First-principles data

| crystal | space group | system | theory | remark | computed Eg^dir [eV] | experiment |
|---|---|---|---|---|---|---|
| Al4PSb3 | Pmm2 | - | DFT-PBE | - | 0.661 | - |
| zirconium tin sulfide ZrSn4S10 | P-3m1 | +1.6% (0001) biaxial strain | vdW-DF | - | 1.081 | - |
| Ga6Te3SeS2 | - | sheet | DFT-r2SCAN | - | 1.925 | - |
| MgCd3Se4 | Amm2 | +1.5% uniaxial strain along [100] | revPBE | - | 0.919 | - |
| 2H delafossite CuAlO2 | - | - | DFT-PBE | - | 2.553 | - |
| tantalum niobium vanadium oxide Ta2NbVO10 | Amm2 | - | PBE0 | - | 4.133 | - |
| hafnium zirconium oxide HfZr2O6 | P-3m1 | - | DFT-r2SCAN | - | 4.267 | - |
| Mg2Zn3S3Se2 | R3m | - | DFT-PBE | - | 1.520 | - |
| ZnSO4 | F-43m | at 4.5 GPa | HSE06@PBE | - | 6.890 | - |
| Sn2Si5Ge7 | Imm2 | Imm2 ordered phase, 43% dissimilar pairs | r2SCAN+rVV10 | - | 0.400 | - |
| Sb2S3 | - | sheet | HSE06@PBE | - | 2.051 | - |
| lead bismuth telluride PbBi2Te4 | - | sheet | HSE06@PBE | - | 1.566 | - |
| zinc thallium gallium oxide ZnTlGaO4 | R3m | uniaxially strained by +1% along [11-20] | vdW-DF-cx | - | 0.341 | - |
| antifluorite Li2O | - | - | DFT-r2SCAN | - | 5.928 | - |
| yttrium lutetium aluminum oxide YLuAl2O6 | I-42m | lattice fixed to that of LaLuAl2O6 | DFT-r2SCAN | - | 4.264 | - |
| ordered LiTa0.5Nb0.5O3 | C2 | - | WC | - | 3.830 | - |
| cubic ZrO2 | Fm-3m | at 12 GPa | DFT-PBEsol | - | 3.923 | ZrO2 (monoclinic, P21/c) at ambient pressure: smallest direct gap = 5.3 eV (electron energy loss spectroscopy) |
| indium aluminum nitride In2AlN3 | Imm2 | - | PBE0@PBE | - | 2.174 | - |
| vanadium cobalt silicide VCoSi | F-43m | +2% (001) biaxial strain | GW (G0W0 from PBE) | - | 1.561 | - |
| CSiO4 | Cmmm | - | DFT-PBEsol | doubtful | 2.176 | - |
| CuPt-ordered InAlP2 | R3m | -1.2% biaxial strain in the (0001) plane | DFT-PBEsol | - | 1.551 | Al0.5In0.5P (alloy, F-43m): smallest direct gap = 2.69 eV (film, 5 K) |
| niobium tungsten rhenium selenide NbW2ReSe8 | Pmm2 | lattice fixed to that of NbW2ReS8 | HSEsol | - | 1.370 | - |
| ordered Sr0.5Ca0.5S | P4/mmm | - | GLLB-SC | - | 4.850 | - |
| antifluorite Li2Se | Fm-3m | +0.5% (110) biaxial strain | GW (G0W0 from PBE) | - | 4.902 | - |